First-principles data

According to BEEF-vdW, NiPt₅ (space group P4/mmm, no. 123) (remark: doubtful) has a MAE (positive for easy axis) of -0.063 meV per atom, a magnetocrystalline anisotropy energy density (positive for an easy axis) of -0.665 MJ/m³ and an orbital moment of the most magnetic element of 0.018 μB.
According to HSE06, PbGe₂Cl₆ (space group C2/m, no. 12) (-3% uniaxial strain along [100], other dimensions held) has a m_e* of 0.51 m0.
At the r2SCAN level, SnPbGe₂ (space group Pmc2₁, no. 26) shows a cell length a of 4.387 Å, a lattice parameter b of 7.616 Å, a lattice constant c of 7.234 Å, a crystal density of 6.474 g/cm^3 and an average nearest-neighbor distance of 2.673 Å.
At the r2SCAN level, BaIrF₆ (space group R3̄m, no. 166) shows a formation energy from the elements of -2.69 eV atom⁻¹.
At the PBEsol level, Na5AuAs2 (space group R-3m) shows a m_e* of 0.48 m0.
According to HSE06, CaPbTl2Se2I2 (space group R3m) has a calculated minimum vertical band gap of 1.945 eV.
At the HSE06 level, Ca₂TeF₂ (space group P3̄m1, no. 164) shows a volume per atom of 21.1 A^3/atom.
At the OFR2 level, Cs2TeCl4Br2 (space group I4/mmm) shows a directional harmonic mean hole mass ⟨1/m_h*⟩⁻¹ of 1.445 m0.
According to PBEsol, Fe₃CuN (space group Pm3̄m, no. 221) has a volume per atom of 10.1 A^3/atom.
According to PBEsol, Ga₆AlN₂P₅ (space group Cm, no. 8) has a directional harmonic mean hole mass ⟨1/m_h*⟩⁻¹ of 0.234 m0.
At the SG4 level, Pt₃O₄ (space group Pm3̄n, no. 223) (-0.5% uniaxial strain along [001]) shows an energy difference ΔE with respect to the unstrained lattice of 0.234 meV per atom and a uniaxial stress σ (positive in tension) of -1.024 GPa.
Experimentally, unstrained S (R-3) has a volume of 23.56 Å³/atom (183 K, diffraction). At the rev-vdW-DF2 level, rhombohedral S (space group R-3) (+2.25% biaxial strain in the (0001) plane) shows a volume per atom of 23.2 A^3/atom.
At the EAM (force field) level, Co2PtCu8 (space group C2/m) (remark: without LO-TO splitting) shows a highest phonon wavenumber at q = 0 (without LO–TO splitting) of 283 cm^-1.
According to TM, AgAuAl (space group Fmm2, no. 42) has a mean density of states in a window of roughly ±0.4 eV centred on E_F of 0.249 states/eV per atom.
According to LDA, Cs₂Te₃ (space group Cmc2₁, no. 36) (-2% uniaxial strain along [100]) has a calculated minimum vertical band gap of 0.661 eV.
At the r2SCAN level, MoCoGe (space group P6₃/mmc, no. 194) (at 6 GPa) shows a mean density of states in a window of roughly ±0.2 eV centred on E_F of 1.018 states/eV per atom and an enthalpy with the Pnma phase taken as zero of 118.5 meV per atom.
At the optPBE-vdW level, Ni5Al3 (space group P3m1) (spins ferromagnetic) shows a magnetic moment of 0.16 Bohr magnetons per atom.
At the revTPSS level, Ba3SiO (space group Pm-3m) (on the lattice of Sr3SiO) shows a mean density of states in a window of roughly ±0.2 eV centred on E_F of 0.252 states/eV per atom.
At the PBEsol level, BeMgO₂ (space group I4̄2d, no. 122) shows a G_H of 68.76 GPa, a polycrystalline Young's modulus (Hill) of 180.2 GPa, a C11 of 254.9 GPa, a C12 of 119.8 GPa and a C13 of 141.2 GPa.
At the MACE-MPA-0 (machine-learned potential) level, TaCo4Al5 (space group P4/mmm) shows a C44 of 136.7 GPa, a VRH Poisson's ratio of 0.269, a v_L (polycrystal) of 6.683 km s⁻¹, a transverse wave speed c_T in a polycrystalline solid of 3.758 km s⁻¹ and a θ_D^el of 535.5 K.
At the SCAN level, MoAl5 (space group R-3c) (remark: doubtful: it includes the strain energy of another functional's geometry) shows a formation energy from the elements of -0.27 eV atom⁻¹.
According to r2SCAN, NbAs₂ (space group C2/m, no. 12) (+1.2% biaxial strain in the (001) plane) has an energy difference ΔE with respect to the unstrained lattice of 4.350 meV per atom and a mean in-plane normal stress in the tension-positive convention of 3.306 GPa.
At the r2SCAN+D3(BJ) level, C₃H₅NTe₂ (space group P1̄, no. 2) (at 4 GPa) shows a volume per atom of 11.8 A^3/atom.
According to BLYP, MgCdZnSe₃ (space group P6₃mc, no. 186) has a formation energy from the elements of -1.00 eV atom⁻¹.